First-principles data

[DFT-HSE06] hexagonal Sc5Ge3 in P6_3/mcm, +0.8% strain applied along the [1-100] axis: computed E_gap = 0.00 eV
[r²SCAN+rVV10] Mg4ZrAg5 in P4/mmm, +0.5% biaxial strain in the (110) plane: computed E_gap = 0.00 eV
[rev-vdW-DF2] monoclinic Cu2CdSnSe4 (copper cadmium tin selenide) in C2: computed E_gap = 0.00 eV; vs measured: Cu2CdSnSe4 (I-42m): band gap 0.89 eV
[DFT-PBEsol] Mn2Fe3Ni2 in I4mm, -1% biaxial strain in the (110) plane (remark: doubtful): computed E_gap = 0.00 eV
[DFT-HSE06] tetragonal Mo2FeGaN in P4/mmm (remark: doubtful): computed E_gap = 0.00 eV
[DFT (LDA)] monoclinic TiMo4Ru in C2/m: computed E_gap = 0.00 eV
[r²SCAN+D3(BJ)] trigonal Sn2PtS3Se3 in P3m1, -1% strain applied along the [1-100] axis: computed E_gap = 0.44 eV
[DFT-PBEsol] tetragonal ordered LaIr2Ge0.5Si1.5 in P-4m2, (001)-plane biaxial strain: -1.2%: computed E_gap = 0.00 eV